Calculated properties

Compound & Space group & System & expt. & Method & Remark & Result \\
\hline
monoclinic In$_2$Ga$_2$AlP$_5$ & Cm & (010) surface plane, 6.0 Å thick film & - & DFT-r2SCAN & - & surface energy 0.88 J/m2 \\
monoclinic ordered BiBr$_{1.5}$I$_{1.5}$ & Cm & 2D slab, layer count 2 & - & DFT (LDA) & doubtful & ionization energy 6.66 eV \\
TlGaSSe & - & sheet & - & DFT-PBE & - & lattice constant a 3.893 Å; height between the outermost atoms 5.106 Å \\
orthorhombic Fe$_5$Co$_2$ & Fmmm & Zn$_{Co}$ defect, 25% Zn substitution & - & DFT-PBE & - & density of states within about 0.4 eV of the Fermi level 0.903 states/eV per atom; spin polarisation near the Fermi level -18.56 %; net spin moment of the cell 29.01 μB; largest spin moment on one atom 2.607 μB \\
monoclinic ordered Sb$_2$Se$_{0.5}$Te$_{2.5}$ & C2/m & - & - & PET-MAD-S 1.6 (machine-learned potential) & - & volume 33.2 Å³/atom \\
monoclinic ordered Sc$_{0.5}$In$_{0.5}$N & C2/m & (010) surface plane, 4.8 Å thick film & - & vdW-DF-cx & - & work function 3.90 eV \\
MgAlInTiN4 & P3m1 & - & - & DFT-PBEsol & doubtful & static permittivity 23.4 \\
trigonal ordered In$_{0.5}$Al$_{0.5}$N & P3m1 & (11$\bar{2}$0) surface plane, 5.0 Å thick film & - & PBE+D3(BJ) & - & electron affinity 4.37 eV \\
orthorhombic NbMoV$_2$S$_8$ & Pmmm & - & - & SevenNet-l3i5 (machine-learned potential) & - & volume 18.8 Å³/atom \\
orthorhombic Ag$_3$CuAu$_2$In$_2$ & Pmm2 & - & - & DFT-PBEsol & - & density of states within about 0.4 eV of the Fermi level 0.270 states/eV per atom; energy of mixing from Ag3Cu3In2 and Ag3Au3In2 in the Pmm2 structure -16.59 meV/atom \\
wurtzite gallium monophosphide & P6$_3$mc & (11$\bar{2}$0) surface plane, 11.6 Å thick film & GaP (wurtzite, P63mc): band gap 2.13 eV (nanostructure, 4 K) & PBEsol+D3(BJ) & - & calculated smallest direct gap 1.798 eV \\
monoclinic ordered Hf$_{0.5}$Zr$_{0.5}$O$_2$ & P2$_1$/c & - & - & DFT-PBE & - & energy of formation -3.48 eV/atom \\
monoclinic ordered Mg$_{0.25}$Zn$_{0.75}$O & Cm & (010) surface plane, 4.9 Å thick film & - & DFT-PBE & - & ionization energy 5.83 eV \\
monoclinic ordered Sn$_{0.75}$Si$_{0.25}$O$_2$ & C2 & - & - & DFT-r2SCAN & - & hole mass (harmonic mean over directions) 2.220 m_e \\
monoclinic ordered Ge$_{0.9}$Si$_{0.1}$ & Cm & Ga$_{Ge}$ defect (site 3 of 9), 1-in-27 replacement & - & LAK & doubtful: it includes the strain energy of another functional's geometry & substitution energy 0.21 eV \\
α-Zr & P63/mmc & - & a = 3.231, c = 5.148 Å (α (hexagonal), 293 K), density 6500 kg/m³ (343 K) & DFT-PBEsol & - & lattice constant a 3.183 Å; lattice constant c 5.127 Å; density 6.736 g/cm³; mean distance to the nearest neighbour 3.154 Å; shortest distance between two atoms 3.154 Å \\
tetragonal thorium(IV) silicate & I4$_1$/amd & v$_{O}$[0] defect, pure-element reservoirs, 36-atom supercell & - & MACE-MPA-0+D3(BJ) (machine-learned potential) & - & defect formation energy 5.90 eV \\
SnPtS4 & Imma & (110) surface, 5.1 Å film & - & DFT-PBEsol & - & ionization energy 5.65 eV \\
tetragonal ordered W$_{0.5}$Mo$_{0.5}$O$_3$ & P4mm & Ta$_{W}$ defect, biaxial ε$_∥$ = -1.5% on (001), doping level 1/4 & - & DFT-PBE & - & lattice constant a 5.251 Å; lattice constant c 4.208 Å; mean distance from the doped site to its 5 nearest neighbours 1.925 Å; change in volume per atom 0.915 % \\
kyanite (Al$_2$SiO$_5$) & - & v$_{O}$[0] defect (site 9 of 10), pure-element reservoirs, 32-atom supercell & - & DFT-PBEsol & - & defect formation energy 6.17 eV \\
zinc-blende aluminium nitride & - & (110) surface plane, 20.1 Å thick film & AlN (phase not stated): electron affinity 1.9 eV (clean surface, approximate) & DFT-r2SCAN & - & electron affinity 2.51 eV \\
orthorhombic stannous selenide & Pnma & 2D slab, layer count 2 & - & rev-vdW-DF2 & - & mean electron mass 0.13 m_e \\
alpha-SnO & P4/nmm & N substituting for O, 1 in 16 & - & DFT (LDA) & - & density of states within about 0.4 eV of the Fermi level 0.098 states/eV per atom \\
cubic ordered Cs$_{0.75}$Rb$_{0.25}$F & Pm$\bar{3}$m & v$_{F}$[0] defect (next to 6 Cs), pure-element reservoirs, 32-atom supercell & - & DFT-PBE & doubtful: it includes the strain energy of another functional's geometry & defect formation energy 6.06 eV \\
tetragonal ordered CdS$_{0.5}$Se$_{0.5}$ & P$\bar{4}$m2 & I$_{S}$ defect, biaxial ε$_∥$ = +3% on (001), doping level 1/8 & - & PBE+D3(BJ) & doubtful: it includes the strain energy of another functional's geometry & substitution energy 0.64 eV \\
orthorhombic Ru$_2$CuAl & Pmn2$_1$ & (100) surface plane, 8.6 Å thick film & - & MACE-MPA-0 (machine-learned potential) & - & surface energy 1.67 J/m2 \\
cubic zirconium(III) nitride & - & (001) surface plane, 11.4 Å thick film & ZrN (Fm-3m): work function 3.9 eV & DFT-r2SCAN & - & work function 2.18 eV \\
orthorhombic sodium borofluoride & - & (001) surface plane, 6.9 Å thick film & - & HSE06@PBE & - & electron affinity 1.13 eV \\
trigonal In$_2$AlSb$_3$ & P3m1 & In$_{Al}$[0] defect, pure-element reservoirs, 24-atom supercell & - & DFT (LDA) & - & defect formation energy 0.07 eV \\
WP & I41md & (110) surface, 4.5 Å film & - & WC & - & work function 4.92 eV \\
orthorhombic Nb$_3$N$_5$ & Cmcm & (001) surface plane, 10.3 Å thick film & - & PW91 & doubtful: it includes the strain energy of another functional's geometry & surface energy 1.41 J/m2 \\
tetragonal ordered In$_{0.5}$Ga$_{0.5}$N & I$\bar{4}$2d & (110) surface plane, 6.8 Å thick film & - & DFT (LDA) & doubtful: it includes the strain energy of another functional's geometry & surface energy 1.74 J/m2 \\